Simulation summary

1. Zn2HfGeO6 (space group R3, No. 146), at the lattice parameters of Zn2HfSnO6: PBE0@PBE calculated minimum direct band gap 5.259 eV
2. KNbS3 (space group R3m, No. 160): HSE06@PBE calculated minimum direct band gap 2.532 eV
3. YGe2NbO8 (space group I-4, No. 82), +2% uniaxial deformation along [100], cell otherwise fixed: GGA-PBE calculated minimum direct band gap 2.840 eV
4. w-boron arsenide, +2% equibiaxial strain in (0001): HSE06@PBE calculated minimum direct band gap 2.355 eV [measured: unstrained BAs (F-43m): smallest direct gap 4.12 eV (298 K, ellipsometry)]
5. InGa2P3 (space group Cmc2_1, No. 36): GGA-PBE calculated minimum direct band gap 1.030 eV
6. CdZnSn2O6 (space group R3, No. 146), +2.25% shear, axes [1-100] and [0001]: HSE06@PBE calculated minimum direct band gap 3.041 eV
7. HfSi6C7 (space group R3m): GFN1-xTB (tight binding) calculated minimum direct band gap 1.573 eV
8. P-gold(I) bromide, +2.4% equibiaxial strain in (001): HSE calculated minimum direct band gap 2.348 eV
9. sillimanite (Al2SiO5) (space group Pnma, No. 62), +1.6% (100) biaxial strain, out-of-plane dimension fixed: HSE06@PBE calculated minimum direct band gap 6.977 eV [measured: unstrained Al2SiO5 (Pnma): band gap 9.1 eV (single crystal, XPS valence edge plus core-level electron energy loss onset)]
10. Sc2InGaO6 (space group P-3m1, No. 164): r²SCAN calculated minimum direct band gap 2.514 eV
11. PbSnSeTe (space group R3m, No. 160): GGA-PBE calculated minimum direct band gap 0.210 eV
12. ScGa2PO7 (space group Cm, No. 8): GW (G₀W₀@PBEsol) calculated minimum direct band gap 6.520 eV
13. zinc-blende ZnS (space group F-43m), -1.2% biaxial strain in the (001) plane: HSE06@PBE calculated minimum direct band gap 3.165 eV [measured: unstrained ZnS (F-43m): band gap 3.7 eV (295 K, optical transmission)]
14. C (space group R-3): GGA-PBE calculated minimum direct band gap 4.758 eV [measured: C (diamond, Fd-3m): smallest direct gap 7.3 eV (298 K)]
15. Ga2Al3PSb4 (space group R3m, No. 160), +1% equibiaxial strain in (0001): r²SCAN calculated minimum direct band gap 0.324 eV
16. Sn2GeSiO8 (space group P2/m, No. 10): HSE06@PBE calculated minimum direct band gap 3.304 eV